DFT results

crystal & space group & case & theory & result & expt. \\
\hline
K$_3$O$_8$ScV$_2$ & P$\bar{3}$m1 & - & r²SCAN & unit-cell edge length a 5.755 Å; unit cell dimension c 7.422 Å & a = 5.764, c = 7.475 Å (293 K, diffraction) \\
Ag$_3$Cu$_4$ & R3 & - & r²SCAN & unit-cell edge length a 7.158 Å; unit cell dimension c 6.648 Å & - \\
SrSn2Se3 & P-3m1 & - & GGA-PBEsol & unit-cell edge length a 4.284 Å; unit cell dimension c 10.53 Å; D$_{calc}$ 5.575 g/cm3; mean nearest-neighbor separation 3.021 Å; minimum interatomic distance 3.000 Å & - \\
As$_3$Ca$_2$Pd$_6$ & P31m & - & r²SCAN & unit-cell edge length a 7.353 Å; unit cell dimension c 4.348 Å & - \\
Al$_7$Ti & Fm$\bar{3}$m & - & r²SCAN & unit-cell edge length a 7.979 Å & - \\
HfPt$_4$S$_2$Se$_8$ & - & two-dimensional crystal & r²SCAN & unit-cell edge length a 3.687 Å; lattice parameter b 15.73 Å; vertical distance between the top and bottom atoms 3.227 Å & - \\
LiLuTe$_2$ & P$\bar{3}$m1 & - & HSE & unit-cell edge length a 4.243 Å; unit cell dimension c 7.076 Å; D$_{calc}$ 6.579 g/cm3; mean nearest-neighbor separation 3.016 Å; mean Li–neighbor distance (6 nearest neighbors) 3.011 Å & - \\
Pd$_7$Ru & Fm$\bar{3}$m & Mo on the Ru site, 1/4 substitution & GGA-PBEsol & unit-cell edge length a 7.731 Å; mean dopant–neighbour distance over the 12 closest atoms 2.719 Å; relative variation of the volume per atom 0.451 % & - \\
PrSF & P4/nmm & - & GGA-PBEsol & unit-cell edge length a 3.882 Å; unit cell dimension c 6.893 Å; D$_{calc}$ 6.137 g/cm3; mean nearest-neighbor separation 2.628 Å; minimum interatomic distance 2.511 Å & a = 3.957, c = 6.923 Å (diffraction), density = 5.97 g/cm³ (tetragonal PbFCl type, X-ray density) \\
RhBiSe & P213 & - & r²SCAN & unit-cell edge length a 6.340 Å & a = 6.283 Å (pyrite type, 298 K, ordered) \\
Hg2Zn3Se4Te & Cm & Cd substituting for Hg (site 2 of 2), 1 in 6 & r²SCAN & unit-cell edge length a 7.285 Å; lattice parameter b 4.206 Å; unit cell dimension c 17.47 Å; mean dopant–neighbour distance over the 4 closest atoms 2.623 Å; relative variation of the volume per atom -0.158 % & - \\
FeMgPd$_6$ & P4/mmm & Cd on the Mg site, 1/4 substitution & GGA-PBEsol & unit-cell edge length a 3.872 Å; unit cell dimension c 7.735 Å; mean dopant–neighbour distance over the 12 closest atoms 2.788 Å; relative variation of the volume per atom 0.524 % & - \\